First-principles data

Within SCAN, sodium zirconium tungsten sulfide (Na$_2$ZrWS$_4$) (#187) (+1.5% (11$\bar{2}$0) biaxial strain) is found to have a density of states within about 0.2 eV of the Fermi level of 0.570 states/eV per atom.
CaCu5-type LaCo$_5$ (#191) (uniaxial strain ε = -1.5% along [1$\bar{1}$00]) was studied in DFT-LDA, where its density of states within about 0.2 eV of the Fermi level equals 1.710 states/eV per atom, its spin polarisation near the Fermi level equals -67.73 % and its largest spin moment on one atom equals 1.389 μB. Experimentally, unstrained LaCo5 (P6/mmm) has an ordered moment of 1.6 μB (for Co, 293 K, time-of-flight neutron powder diffraction).
rock-salt SnP (Fm-3m) (-3% uniaxial strain along [001]) was studied in DFT (PBEsol), where its density of states within about 0.2 eV of the Fermi level equals 0.321 states/eV per atom and its uniaxial stress, positive in tension equals -6.273 GPa.
Within PBE+D3(BJ), silver oxide (AgO$_2$) (#63) is found to have a density of states within about 0.2 eV of the Fermi level of 0.689 states/eV per atom.
Within optB86b-vdW, the Ga-Cu-Zn compound GaCu$_2$Zn (#123) is found to have a density of states within about 0.2 eV of the Fermi level of 0.247 states/eV per atom and a mean Fermi velocity of 11.64 10⁵ m/s.
Within LAK, bcc Nb (at 8 GPa) is found to have a density of states within about 0.2 eV of the Fermi level of 1.450 states/eV per atom and a mean Fermi velocity of 5.768 10⁵ m/s.
Within PBEsol+D3(BJ), Heusler AuCuZn$_2$ (#225) (uniaxial strain ε = -1% along [111]) is found to have a density of states within about 0.2 eV of the Fermi level of 0.244 states/eV per atom and a mean Fermi velocity of 13.63 10⁵ m/s.
the La-Mg-Pb compound La$_2$MgPb (#194) was studied in DFT (PBE), where its density of states within about 0.2 eV of the Fermi level equals 0.780 states/eV per atom.
Nb3AlN4 (P-6m2) was studied in DFT (PBE), where its density of states within about 0.2 eV of the Fermi level equals 0.045 states/eV per atom.
Within DFT-LDA, the Fe-Co-Mn-Ni compound FeCoMnNi (#99) (at the lattice parameters of FeCoPtNi) is found to have a density of states within about 0.2 eV of the Fermi level of 1.020 states/eV per atom, a spin polarisation near the Fermi level of -65.17 % and a largest spin moment on one atom of 3.300 μB.
Within SCAN, silver arsenide (AgAs) (#194) is found to have a density of states within about 0.2 eV of the Fermi level of 0.416 states/eV per atom and a mean Fermi velocity of 7.498 10⁵ m/s.
the Pt-Ni compound PtNi$_4$ (#166) was studied in DFT (PBE), where its density of states within about 0.2 eV of the Fermi level equals 1.661 states/eV per atom, its spin polarisation near the Fermi level equals -78.05 % and its largest spin moment on one atom equals 0.729 μB.
Within DFT (PBEsol), InCoTeSe (P3m1) is found to have a density of states within about 0.2 eV of the Fermi level of 0.438 states/eV per atom and a mean Fermi velocity of 4.226 10⁵ m/s.
Cu2FI (P3m1) was studied in DFT (PBEsol) (remark: doubtful), where its density of states within about 0.2 eV of the Fermi level equals 0.072 states/eV per atom.
AsMn$_2$SbO$_6$ (#160) was studied in DFT (PBEsol), where its density of states within about 0.2 eV of the Fermi level equals 0.148 states/eV per atom, its spin polarisation near the Fermi level equals 100 % and its largest spin moment on one atom equals 3.697 μB.
Within DFT-LDA, NbTaO4 (Cm) is found to have a density of states within about 0.2 eV of the Fermi level of 0.562 states/eV per atom.
Within vdW-DF, the W-Ag compound W$_2$Ag (#65) is found to have a density of states within about 0.2 eV of the Fermi level of 0.468 states/eV per atom.
Within DFT (PBE), the Y-Nb compound YNb (#8) (uniaxial strain ε = -1% along [100]) is found to have a density of states within about 0.2 eV of the Fermi level of 1.310 states/eV per atom, an energy relative to the unstrained cell of 0.344 meV/atom and a uniaxial stress, positive in tension of -0.532 GPa.
Within DFT (PBE), PtNiGeSi (Pm) (+1% biaxial strain in the (100) plane) is found to have a density of states within about 0.2 eV of the Fermi level of 0.306 states/eV per atom, an energy relative to the unstrained cell of 1.989 meV/atom and a mean in-plane stress, positive in tension of 1.956 GPa.
zinc-blende InBi was studied in WC (remark: doubtful), where its density of states within about 0.2 eV of the Fermi level equals 0.089 states/eV per atom.
Within SCAN, the Sc-In compound Sc$_2$In (#194) is found to have a density of states within about 0.2 eV of the Fermi level of 1.358 states/eV per atom.
Within WC, CoNi2Cu (P-6m2) (on the lattice of RuNi2Cu) is found to have a density of states within about 0.2 eV of the Fermi level of 1.267 states/eV per atom, a mean Fermi velocity of 2.657 10⁵ m/s, a spin polarisation near the Fermi level of -70.68 % and a largest spin moment on one atom of 1.817 μB.
CoNi3Ge2Si2 (Pm) was studied in r2SCAN meta-GGA, where its density of states within about 0.2 eV of the Fermi level equals 0.261 states/eV per atom.
Pb2Bi (P63/mmc) was studied in DFT (PBEsol) (remark: doubtful), where its density of states within about 0.2 eV of the Fermi level equals 0.545 states/eV per atom.
Ca2ZrMnBi4 (P-4m2) was studied in r2SCAN meta-GGA, where its density of states within about 0.2 eV of the Fermi level equals 0.434 states/eV per atom, its spin polarisation near the Fermi level equals -57.95 % and its largest spin moment on one atom equals 3.891 μB.
Within AM05, the Mn-Nb-Sn compound MnNbSn$_2$ (#4) is found to have a density of states within about 0.2 eV of the Fermi level of 0.707 states/eV per atom, a spin polarisation near the Fermi level of -3.71 % and a largest spin moment on one atom of 3.056 μB.
Within AM05, rock-salt YSb (Fm-3m) (on the lattice of YBi) is found to have a density of states within about 0.2 eV of the Fermi level of 0.148 states/eV per atom.
the Zr-Ta-Mn compound ZrTaMn (#74) (-2% (010) biaxial strain) was studied in DFT (PBEsol), where its density of states within about 0.2 eV of the Fermi level equals 0.779 states/eV per atom.
Within DFT (PBE), SnSiGe$_2$ (#160) (uniaxial strain ε = +0.8% along [0001]) is found to have a density of states within about 0.2 eV of the Fermi level of 0.062 states/eV per atom.
Ti6GaPb (P-6m2) (+2% uniaxial strain along [11-20]) was studied in r2SCAN meta-GGA (remark: doubtful), where its density of states within about 0.2 eV of the Fermi level equals 0.762 states/eV per atom.
the Ti-Nb-Co-Ru compound Ti$_2$Nb$_2$CoRu$_3$ (#69) (-2.25% (100) biaxial strain) was studied in DFT (PBEsol) (remark: doubtful), where its density of states within about 0.2 eV of the Fermi level equals 1.102 states/eV per atom, its energy relative to the unstrained cell equals 9.103 meV/atom and its mean in-plane stress, positive in tension equals -3.771 GPa.
Within r2SCAN meta-GGA, GaBPAs (#156) (-2.4% (0001) biaxial strain) is found to have a density of states within about 0.2 eV of the Fermi level of 0.074 states/eV per atom, an energy relative to the unstrained cell of 14.88 meV/atom and a mean in-plane stress, positive in tension of -5.954 GPa.